r2SCAN+rVV10 predicts that Hg substituting for Al in InAlTe3 (R3m) (1 in 7) has a lattice parameter a of 4.195 Å, a c of 29.96 Å, an avg. dopant–NN distance (6 neighbors) of 3.332 Å and a change in average atomic volume of 4.750 %.
r2SCAN gives the Ag_Cu defect in Sc8PdCu2 (#12) (doped with 25% silver) a lattice parameter a of 16.03 Å, a cell parameter along the b axis of 4.772 Å, a c of 6.368 Å, an avg. dopant–NN distance (9 neighbors) of 2.925 Å and a change in average atomic volume of 1.619 %.
r2SCAN gives TaNiSi (#62) a lattice parameter a of 6.181 Å, a cell parameter along the b axis of 3.667 Å and a c of 7.012 Å.
r2SCAN predicts that SrPb2SnTe4 (P4/mmm) has a lattice parameter a of 4.620 Å and a c of 13.17 Å.
Measurements on RhSbS (P213) find a = 6.028 Å (X-ray diffraction) and a density of 7.79 g/cm³ (pyrite type, 298 K, ordered, X-ray density). HSE06 predicts that RhSbS (P213) has a lattice parameter a of 6.020 Å, a calculated density of 7.815 g/cm3, a mean nearest-neighbour distance of 2.458 Å and a minimum interatomic distance of 2.446 Å.
r2SCAN predicts that Au substituting for Ag in AgSnBi (F-43m) (25% Au) has a lattice parameter a of 6.902 Å, an avg. dopant–NN distance (8 neighbors) of 2.959 Å and a change in average atomic volume of -0.110 %.
r2SCAN predicts that BaAg3In4 (#123) has a lattice parameter a of 4.761 Å and a c of 9.126 Å.
PBEsol gives the Zn_Pd defect in Pd2AgSn (#123) (1 in every 16 substituted) a lattice parameter a of 4.185 Å, a c of 3.746 Å, an avg. dopant–NN distance (12 neighbors) of 2.845 Å and a change in average atomic volume of 0.384 %.
r2SCAN gives the Sr_Ti defect (site 2 of 2) in D024 TiPd3 (1 in every 12 substituted) a lattice parameter a of 5.550 Å, a c of 9.011 Å, an avg. dopant–NN distance (12 neighbors) of 2.891 Å and a change in average atomic volume of 1.830 %.
r2SCAN predicts that Se substituting for As (site 1 of 3) in B6PAs3Sb2 (P3m1) (1 in 12) has a lattice parameter a of 3.482 Å, a c of 16.95 Å, an avg. dopant–NN distance (4 neighbors) of 2.178 Å and a change in average atomic volume of 0.206 %.
HSE06 gives RbZnP (#187) a lattice parameter a of 4.108 Å, a c of 5.460 Å, a calculated density of 3.784 g/cm3, a mean nearest-neighbour distance of 2.787 Å and a minimum interatomic distance of 2.372 Å.
r2SCAN predicts that SbTe5 (#10) has a lattice parameter a of 5.861 Å, a cell parameter along the b axis of 4.256 Å and a c of 8.084 Å.
r2SCAN gives Zr6Sn2O (#128) a lattice parameter a of 6.133 Å and a c of 9.603 Å.
PBEsol predicts that the Ba_Cs defect in Cs2U2O7 (#12) (doped with 25% barium) has a lattice parameter a of 14.44 Å, a cell parameter along the b axis of 4.269 Å, a c of 7.228 Å, an avg. dopant–NN distance (7 neighbors) of 2.809 Å and a change in average atomic volume of -4.646 %.
PBEsol predicts that ZnSiO3 (Pnc2) has a lattice parameter a of 4.967 Å, a cell parameter along the b axis of 7.218 Å and a c of 4.843 Å.
r2SCAN predicts that YSc7N8 (Fm-3m) has a lattice parameter a of 9.106 Å.